{"formula": "monoclinic Ba2TeO5", "sg": "C2/c", "xc": "GGA-PBEsol", "mass density [g/cm3]": 6.263, "⟨d_NN⟩ [Å]": 2.108, "unit-cell edge length a [Å]": 13.01, "b lattice parameter [Å]": 6.115, "unit-cell parameter c [Å]": 7.682, "β angle of the conventional unit cell [degrees]": 123.2}
{"formula": "Ba2SrZr3O9", "sg": "Cmmm", "xc": "GGA-PBEsol", "ΔE_f [eV per atom]": -3.38}
{"formula": "monoclinic Fe3Ni3Se8", "sg": "C2/m", "case": "(001)-plane biaxial strain: -1.5%", "xc": "LDA", "net magnetization [μB per atom]": 0.09}
{"formula": "Pb2TiSnO6", "sg": "P4/mmm", "xc": "GGA-PBEsol", "ΔE_f [eV per atom]": -1.93}
{"formula": "monoclinic FeMoSi2", "sg": "P21", "case": "+1.5% shear, axes [010] and [100]", "xc": "GGA-PBEsol", "net magnetization [μB per atom]": 0.07}
{"formula": "Pt2Al3", "sg": "P-3m1", "case": "at 4 GPa", "xc": "EAM (force field)", "average volume per atom [A^3/atom]": 15.9}
{"formula": "W2PtAl5", "sg": "P4/mmm", "xc": "LDA", "near-Fermi-level density of states (DOS, window half-width ≈ 0.2 eV) [states/eV per atom]": 0.532}
{"formula": "monoclinic Pt2PAsSe6", "sg": "Cm", "xc": "GGA-PBE", "calculated electronic band gap [eV]": 0.00}
{"formula": "SnZrO3", "sg": "Pm-3m", "case": "at 5 GPa", "xc": "PET-MAD-S 1.6 (machine-learned potential)", "Voigt–Reuss–Hill shear modulus [GPa]": 82.31, "Young's modulus (Voigt–Reuss–Hill average) [GPa]": 215.2, "c11 [GPa]": 364.6, "c12 [GPa]": 96.35, "c44 [GPa]": 58.70, "Hill-averaged Poisson ratio": 0.307}
{"formula": "ScGe2SbTe5", "sg": "P3m1", "case": "-2% biaxial strain in the (0001) plane", "xc": "rev-vdW-DF2", "calculated direct gap E_g,dir [eV]": 0.423}
{"formula": "HAlO2", "case": "sheet, +2.4% uniaxial strain in its plane, at right angles to a shortest lattice vector", "xc": "GGA-PBEsol", "E_vac − E_CBM [eV]": 1.40}
{"formula": "rhombohedral SiGe", "sg": "R-3m", "case": "uniaxially strained by +2% along [11-20]", "xc": "GW (G0W0 from PBE)", "calculated electronic band gap [eV]": 0.83, "experiment": "Si0.5Ge0.5 (alloy, amorphous): optical gap = 1.45 eV (film, hydrogenated a-Si,Ge:H, about 50 at.% Ge, glow discharge, Tauc plot)"}
{"formula": "monoclinic Fe7Ni", "sg": "C2/m", "case": "uniaxially strained by +0.8% along [100]", "xc": "GGA-PBE", "unit-cell edge length a [Å]": 4.987, "b lattice parameter [Å]": 16.16, "unit-cell parameter c [Å]": 2.467, "mass density [g/cm3]": 7.973, "⟨d_NN⟩ [Å]": 2.466, "shortest Ni–neighbor distance in the first coordination shell [Å]": 2.467}
{"formula": "tetragonal HfZrSn2O8", "sg": "P422", "xc": "r²SCAN", "remark": "doubtful", "directional harmonic mean hole mass ⟨1/m_h*⟩⁻¹ [m₀]": 1.786}
{"formula": "orthorhombic HfSn3O8", "sg": "Pmmm", "case": "at 6 GPa", "xc": "GGA-PBEsol", "average volume per atom [A^3/atom]": 10.6}
{"formula": "hexagonal GeSiC2", "sg": "P63mc", "xc": "LDA", "calculated electronic band gap [eV]": 2.40}
{"formula": "orthorhombic K4As3", "sg": "Cmcm", "xc": "r²SCAN", "remark": "doubtful: it includes the strain energy of another functional's geometry", "ΔE_f [eV per atom]": -0.57}
{"formula": "tetragonal Sr2TiIrO6", "sg": "I4/m", "xc": "GGA-PBE", "ΔE_f [eV per atom]": -2.39}
{"formula": "orthorhombic In3Sn", "sg": "Cmmm", "case": "(010)-plane biaxial strain: +1.5%", "xc": "LDA", "average volume per atom [A^3/atom]": 25.5}
{"formula": "trigonal Ca3SiSe", "sg": "P3m1", "xc": "GGA-PBEsol", "average volume per atom [A^3/atom]": 27.6}
{"formula": "Pb3C2Ge", "sg": "P3m1", "xc": "LDA", "remark": "doubtful: the k-mesh, or the interpolation on it, may be too coarse", "near-Fermi-level density of states (DOS, window half-width ≈ 0.2 eV) [states/eV per atom]": 0.244}
{"formula": "cubic MgAg2In", "sg": "Fm-3m", "xc": "GGA-PBE", "near-Fermi-level density of states (DOS, window half-width ≈ 0.2 eV) [states/eV per atom]": 0.213, "Fermi velocity averaged over the Fermi surface [10⁵ m/s]": 14.08}
{"formula": "monoclinic SrHfTa2O8", "sg": "Cm", "xc": "GGA-PBEsol", "directional harmonic mean hole mass ⟨1/m_h*⟩⁻¹ [m₀]": 2.442}
{"formula": "ZrPtS4", "case": "sheet, +0.8% uniaxial strain along a shortest lattice vector", "xc": "revPBE", "VBM depth below vacuum [eV]": 5.96}
{"formula": "orthorhombic Na2TaNbO6", "sg": "Pmm2", "xc": "GGA-PBE", "minimum optical phonon frequency ω_min at the Γ point (imaginary modes negative) [cm-1]": -82.14, "⟨ε_∞⟩": 5.175, "long-wavelength refractive index n_∞ averaged over polarisation directions": 2.275}
{"formula": "tetragonal Sr3HfMn2O9", "sg": "P4mm", "xc": "PET-OMat-S (machine-learned potential)", "average volume per atom [A^3/atom]": 12.6}
{"formula": "hexagonal AgCl (silver chloride)", "sg": "P63/mmc", "xc": "GFN1-xTB (tight binding)", "average volume per atom [A^3/atom]": 25.9, "experiment": "AgCl (Fm-3m): volume = 21.33 Å³/atom (diffraction)"}
{"formula": "rhombohedral Ga3BAs4", "sg": "R3m", "xc": "GFN1-xTB (tight binding)", "average volume per atom [A^3/atom]": 21.2}
{"formula": "Tl2Al2SO3", "sg": "R-3m", "xc": "GGA-PBE", "ΔE_f [eV per atom]": -1.72}
{"formula": "Sn11Si", "sg": "Cm", "xc": "GGA-PBE", "near-Fermi-level density of states (DOS, window half-width ≈ 0.4 eV) [states/eV per atom]": 0.112}
{"formula": "tetragonal Pb2ZrTiO6 (PZT 50/50)", "sg": "P4mm", "xc": "BLYP", "remark": "doubtful: it relaxed to a cell whose proportions differ from the given one's by over 8%", "ΔE_f [eV per atom]": -2.66}
{"formula": "hexagonal WSiC2", "sg": "P63mc", "xc": "AM05", "remark": "without LO-TO splitting", "highest optical phonon frequency at Γ [cm-1]": 796}